First-principles data

PBEsol run on LiFeO3 (space group Pnna), (100) surface, 9.5 Å film (remark: not the ground state) finished: E_surf = 0.95 J/m2
r2SCAN run on Fe4Pt5 (space group I4/mmm), neutral Fe vacancy, 27-atom cell finished: average outward movement of the atoms coordinating the defect site = -0.012 Å, largest displacement of a host atom = 0.105 Å
HSE06 run on FeCuO (space group P4/nmm), (110) surface, 8.0 Å film (remark: not the ground state; doubtful: it includes the strain energy of another functional's geometry) finished: E_surf = 0.15 J/m2
r2SCAN+rVV10 run on BaBi2O6 (space group P-31m), (10-11) surface, 7.4 Å film finished: theoretical band gap = 1.70 eV; vs experimental value: bulk BaBi2O6 (P-31m): optical gap = 2.6 eV (diffuse reflectance)
r2SCAN run on monoclinic NbFeO4 (space group P2/c) finished: lattice parameter along the a axis = 4.659 Å, lattice constant b = 5.630 Å, c lattice constant = 4.980 Å; vs experimental value: a = 4.649, b = 5.616, c = 4.996 Å (295 K, powder X-ray diffraction, on the paper's own axes)
PBEsol run on Au2In3Sb (space group P-4m2) finished: near-Fermi-level density of states (DOS, window half-width ≈ 0.4 eV) = 0.371 states/eV per atom
vdW-DF-C09 run on La2Ru3Ni (space group R-3m) (remark: doubtful: it includes the strain energy of another functional's geometry) finished: E_f = -0.19 eV per atom
r2SCAN run on ordered Ga0.625Al0.375P (space group Pm) finished: lattice parameter along the a axis = 6.692 Å, lattice constant b = 3.864 Å, c lattice constant = 12.80 Å
PBEsol+DMFT run on Hf2MnCo3 (space group R-3m) finished: max. long-lived d moment (PM state) = 1.753 μ_B, highest instantaneous on-site magnetic moment of the d electrons = 2.542 μ_B
HLE16 run on KIBr2 (space group R-3m), Se(Br) center, 1 out of 14 finished: theoretical largest energy gap near the Fermi level = 1.321 eV
r2SCAN run on Cu4ScCa3 (space group P4/mmm) finished: near-Fermi-level density of states (DOS, window half-width ≈ 0.4 eV) = 0.689 states/eV per atom
HSE06 run on Ni2Co7Ir (space group C2/m) finished: theoretical band gap = 0.00 eV
HSE06 run on Hf3Ti2In, (010) film, about 13 Å thick ({110} on the underlying tetragonal axes) finished: theoretical band gap = 0.00 eV
SevenNet-l3i5 (machine-learned potential) run on BaCa3Rh8In4 (space group R-3m) finished: G_VRH = 17.95 GPa, isotropic Young's modulus in the Voigt–Reuss–Hill (VRH) scheme = 48.23 GPa, c11 = 121.7 GPa, c12 = 88.22 GPa, c13 = 11.62 GPa, c33 = 61.21 GPa
PET-MAD-S 1.6 (machine-learned potential) run on B6As5Sb (space group Pm), Ga(B) center (site 6 of 6), 1 out of 24 finished: substitution energy = 0.36 eV
r2SCAN run on FeHf4(100) slab (space group I4/m), t_film = 7.7 Å finished: magnetic moment = 0.15 μ_B/atom